ordered Mg₀.₂Zn₀.₈O in P3m1, #156 (P3m1 chemical order, 20% hetero-pairs) was studied in r2SCAN, where its heat of formation equals -1.92 eV atom⁻¹.

Within PBE, CuInSn₂P₄ in I4̄, #82 (+2.4% [001] uniaxial strain, lateral dimensions fixed) is found to have an elastic strain energy of 4.053 meV/atom and a uniaxial tensile stress (negative in compression) of 2.186 GPa.

Within PBE, YGaAlN₃ in Imm2, #44 is found to have a calculated band-gap energy of 1.55 eV.

Within r2SCAN+rVV10, ScP₂S₄I in P4/mmm, #123 is found to have a mean density of states in a window of roughly ±0.2 eV centred on E_F of 0.270 states/eV per atom.

Hf2Mo3N5 in R-3m was studied in MACE-MPA-0 (machine-learned potential), where its V/N equals 11.0 Å³/atom.

Within PBEsol, Ta₂Ru₂CN₃ in C2/m, #12 is found to have a mean density of states in a window of roughly ±0.2 eV centred on E_F of 0.443 states/eV per atom.

A two-dimensional structure of TiSnSe₄ was studied in r2SCAN+SOC, where its E_vac − E_F equals 5.92 eV.

AgGaB₄C₄ in P2/m, #10 was studied in PBE, where its average Ga-site bond length (2 nearest neighbors) equals 1.998 Å.

LaTiO₂Te in P4/mmm, #123 was studied in PBE, where its V/N equals 18.9 Å³/atom.

Within PBEsol, Hf₂Ti₅IrSi₈ in Pm, #6 (+3.6% biaxial strain parallel to (010), zero out-of-plane strain) is found to have a mean density of states in a window of roughly ±0.4 eV centred on E_F of 0.528 states/eV per atom, an elastic strain energy of 40.05 meV/atom and a mean in-plane stress σ_∥ (positive = tensile) of 10.96 GPa.

RuWO5 in Amm2 (-0.75% biaxial strain in the (100) plane) was studied in PBEsol, where its maximum distance from O to its first-shell neighbors equals 2.090 Å and its lattice strain Δd/d_0 of the (100) planes equals 0.086 %.

ordered PbZr₀.₅Hf₀.₅O₃ in Pmm2, #25 ((001)-plane biaxial strain: -2%) was studied in r2SCAN, where its maximum distance from Zr to its first-shell neighbors equals 2.369 Å and its lattice strain Δd/d_0 of the (001) planes equals 2.624 %.

Na₆TiMn₂F₁₈ in P3̄m1, #164 was studied in PBE+U, where its highest spin moment of any atom equals 2.970 μB.

La₂RhCoZn₂ in Pnma, #62 was studied in PBE, where its highest spin moment of any atom equals 0.000 μB.

ordered NbW₀.₅Mo₀.₅Se₄ in Imm2, #44 ((010)-plane biaxial strain: +2%) was studied in PBE+D3(BJ) (remark: doubtful), where its mean density of states in a window of roughly ±0.4 eV centred on E_F equals 0.396 states/eV per atom.

CoCu in P6̄m2, #187 was studied in EAM (force field), where its elastic constant C44 equals 49.47 GPa, its Poisson's ratio (Voigt–Reuss–Hill average) equals 0.311, its longitudinal wave velocity of the polycrystalline aggregate equals 5.011 km/s, its polycrystalline transverse sound velocity equals 2.625 km/s and its θ_D^el equals 387.4 K.

Within r2SCAN, sulphur (S) in P3₁21, #152 (remark: without LO-TO splitting) is found to have a top zone-centre optical mode of 489 cm⁻¹. Measurements on S (Fddd) find a highest zone-centre phonon of 476.8 cm⁻¹ (vibrational spectroscopy below 20 K).

AsAl₂BN₄ in Pm, #6 ((001)-plane biaxial strain: +0.75%) was studied in PBE, where its lattice constant a equals 5.227 Å, its cell parameter along the b axis equals 2.906 Å, its length of lattice vector c equals 5.197 Å, its crystallographic density D_x equals 4.117 g/cm^3, its mean nearest-neighbour distance equals 1.769 Å and its shortest N–X distance (X in the first shell) equals 1.523 Å.

hcp copper in P6₃/mmc, #194 was studied in PBE, where its crystallographic density D_x equals 8.808 g/cm^3, its mean nearest-neighbour distance equals 2.568 Å, its lattice constant a equals 2.569 Å, its length of lattice vector c equals 4.193 Å and its average Cu-site bond length (12 nearest neighbors) equals 2.568 Å. Experimentally, Cu (phase not stated) has a density of 8.96 g/cm³ (cubic).

Within rVV10, hexagonal GST-225 is found to have a lattice constant a of 4.349 Å, a length of lattice vector c of 17.38 Å, a crystallographic density D_x of 5.990 g/cm^3, a mean nearest-neighbour distance of 3.043 Å, a shortest Te–X distance (X in the first shell) of 3.035 Å and a maximum distance from Te to its first-shell neighbors of 3.251 Å. Measurements on it find a = 4.22, c = 17.17 Å (HCP) and a density of 6.35 g/cm³ (trigonal, single crystal, X-ray density).

Pb2SeTe in P4/mmm (+0.75% uniaxial strain along [110]) was studied in PET-OMAD-S (machine-learned potential) (remark: without LO-TO splitting), where its top zone-centre optical mode equals 83 cm⁻¹.

Within HSE06, ZrRuN₂ in P4/mmm, #123 (using the ZrCrN₂ cell parameters) is found to have a calculated band-gap energy of 0.00 eV.

Within MS2, Pd3Nb2Se8 in Pbam (+2% biaxial strain in the (001) plane) is found to have a calculated min. direct gap of 0.759 eV.

silicon diselenide (SiSe₂) in C2, #5 was studied in r2SCAN, where its V/N equals 31.2 Å³/atom. Experiment gives SiSe2 (Ibam) a volume of 28.25 Å³/atom (diffraction).